ZnSnAs2 (zinc tin diarsenide) (space group #112) was studied in r2SCAN+rVV10, where its magnetic moment equals 0.0 μB/atom. CaAgCdO3 (space group P-1) was studied in r2SCAN with independent particles and HSE06's gap, at long wavelengths, where its long-wavelength birefringence in the independent-particle approximation equals 3.321 and its static refractive index in the independent-particle approximation equals 3.76. CaTa2O4 (calcium tantalum oxide) (space group #57) (temperature: 300, mass of: O, mass: 64.0) was studied in Boltzmann equation in r2SCAN, with O's mass set to 64, where its share of κ_lat due to interband phonon tunnelling at 300 K (r2SCAN, Boltzmann equation, mass substitution on one element) equals 1.89 %, its 4-phonon to total scattering rate ratio τ_4ph⁻¹/τ_tot⁻¹ for heat-carrying modes with one element's mass rescaled (phonon BTE, r2SCAN, 300 K) equals 3.2 %, its Λ_50 at 300 K (phonon BTE, r2SCAN, mass of one element changed) equals 52.6 nm, its κ_L along a at 300 K (BTE, r2SCAN, one element's mass modified) equals 28.43 W/mK, its phonon thermal conductivity along the b axis at T = 300 K from r²SCAN Boltzmann transport calculations with the mass of one atomic species modified equals 6.24 W/mK and its κ_L along c at 300 K (r2SCAN BTE, mass of one atomic species changed) equals 28.95 W/mK. SrHfV2O8 (space group P21/c) was studied in r2SCAN+U, where its V/N equals 12 Å³ per atom. Y2InBi3 intermetallic (space group #164) was studied in r2SCAN, where its V/N equals 32 Å³ per atom. Within PBEsol, Ti2W3Mo5Re4 (space group P4/mmm) is found to have a V/N of 15 Å³ per atom. Within r2SCAN, Cu2Nd14P6S7 (space group #47) is found to have a formation enthalpy of -1.9 eV per atom. Within r2SCAN+U, IrWO6 (space group R-3) is found to have a V/N of 13 Å³ per atom. Rb2Cu2TiTe4 (rubidium copper titanium telluride) (space group #132) was studied in r2SCAN+rVV10, where its magnetic moment equals 0.0 μB/atom. A (100)-oriented surface of AgPbF3 (silver lead fluoride) (space group #62) was studied in r2SCAN+rVV10 (remark: perhaps lowered by a distortion), where its γ_surf equals 0.3 J m-2. Within HSE06, WAl6La4Sr4SiO24 (space group #65) is found to have a calculated energy gap of 3.7 eV. Within r2SCAN, LiMg4GaSi (lithium magnesium gallium silicide) (space group #123) is found to have a crystal density of 2.48 g/cm3, an E_coh per atom of 2.46 eV per atom and a total density of states (TDOS) at E_F of 0.144 per eV per atom. WNiB2 (tungsten nickel boride) (space group #12) was studied in r2SCAN, with independent particles, where its k (film, λ = 193 nm) equals 2.11, its index of refraction of the film at 193 nm equals 2.05 and its layer thickness d (OD = 3, λ = 193 nm) equals 50 nm. Within HSE06, 2H-gallium(III) phosphide is found to have a calculated direct band gap of 2.12 eV, a calculated band gap with SOC of 2.09 eV, a crystal density of 4.09 g/cm3 and a decomposition energy (negative if stable) of 10 meV per atom. As measured, GaP (P63mc) has a band gap of 2.19 eV (nanostructure, film, 10 K, photoluminescence excitation). As measured, GaP (zincblende, F-43m) has a density of 4.14 g/cm³ (300 K). eta-carbide-type Cu3Ti3O was studied in r2SCAN, where its majority-minus-minority spin polarisation of the current equals 7 %, its ω_p,min over all directions equals 2.63 eV, its maximum plasma frequency over all directions equals 2.63 eV, its ρ × λ equals 18.0 10⁻¹⁶ Ω m², its resistivity × electron MFP, best axis equals 18.0 10⁻¹⁶ Ω m² and its product of bulk resistivity and mean free path along the least favourable axis equals 18.0 10⁻¹⁶ Ω m². YAlF6 (yttrium aluminum fluoride) (space group #148) was studied in DD-RSH-CAM with spin-orbit coupling, where its calculated bandgap difference (lowest direct − fundamental, DD-RSH-CAM) equals 0.00 eV. Within r2SCAN, BaLa2ZnTe5 (barium lanthanum zinc telluride) (space group #140) (temperature: 300) is found to have a phonon thermal conductivity along the c axis at 300 K from r2SCAN Boltzmann transport calculations of 0.35 W/mK. NaNiCrP2O8 (space group #8) was studied in r2SCAN+U, where its formation enthalpy equals -2.3 eV per atom. Within r2SCAN, Hf3CaC2N2 (space group #194) is found to have a G of 154 GPa and a Young's modulus (Y) of 370 GPa. ordered Sn0.375Ge0.5Si0.125 (space group #5) was studied in r2SCAN+rVV10, where its magnetic moment equals 0.0 μB/atom. Within r2SCAN, Os2ReSc3Ge2B (space group #38) is found to have a formation enthalpy of -0.6 eV per atom. AuBS2(211) (space group #122) was studied in r2SCAN (remark: perhaps lowered by a distortion), where its γ_surf equals 0.1 J m-2. Within HSE06, Ta2SrSi4O14 (space group #8) is found to have a calculated direct band gap of 5.46 eV. Within r2SCAN, LiMgCoB6 (lithium magnesium cobalt boride) (space group #51) (spin-orbit: if heavy) is found to have a r2SCAN logarithmically averaged phonon energy ħω_log, with the spin-orbit coupling correction if any of 44.9 meV, a defect-free London length λ_L calculated with r2SCAN, including the spin-orbit correction if any of 78 nm, an intrinsic coherence length ξ_0 (r²SCAN, SOC-corrected where applicable) of 254 nm, a relative spread of the superconducting gap over the Fermi surface (r2SCAN, with any SOC correction) of 49 % and a λ⟨ω²⟩ (r2SCAN, with any SOC correction) of 1504 meV². Within r2SCAN, HgCu2SiTe2S2(100) (space group #5) is found to have an E_vac − E_VBM of 4.8 eV. Within r2SCAN's bands fitted to HSE06's (with spin-orbit coupling), ZnCu2GeTe4 (space group #7) (temperature: 600, bands: hse06, carriers: holes, doping: 19) is found to have a HSE06+SOC band gap of the bands used of 0.42 eV. wurtzite BeO (space group P63mc) was studied in r2SCAN+rVV10, where its formation enthalpy equals -3.0 eV per atom. When it is measured, the formation enthalpy is -145.7 kcal/mol, or -3.159 eV/atom (bromellite). MnPdPt2O6 (manganese palladium platinum oxide) (space group #66) was studied in Boltzmann equation in r2SCAN+U (remark: without scattering by electrons or spins; metallic, and in good metals electrons carry most of the heat; the lattice part leaves out scattering by electrons, so may be too high), where its κ_lat anisotropy ratio (max/min) at 300 K from BTE calculations using r2SCAN with a Hubbard U correction equals 1.71, its lowest directional κ_L at 300 K (r2SCAN+U, phonon BTE) equals 15.16 W/mK and its mean phonon thermal conductivity κ_ph at 300 K calculated using r2SCAN with a Hubbard U correction equals 21.1 W/mK. Within r2SCAN, NbMo4Ge10 (space group I4/mmm) is found to have a V/N of 15 Å³ per atom. NaC6 (sodium carbide) (space group #191) was studied in r2SCAN+rVV10, where its magnetic moment equals 0.0 μB/atom. Within r2SCAN+rVV10, the (0001) surface of Au2Al3 (space group P-3m1) is found to have a vacuum work function of 4.4 eV. Within r2SCAN, WC-type niobium mononitride (space group #187) is found to have a width of the photon-energy range with indefinite permittivity of 0.00 eV, a chroma √(a*² + b*²) of 2, a CIE L* of 72, a CIELAB a* of 0.00, a b* value of -2 and a solar absorptivity of a planar surface of 57 %.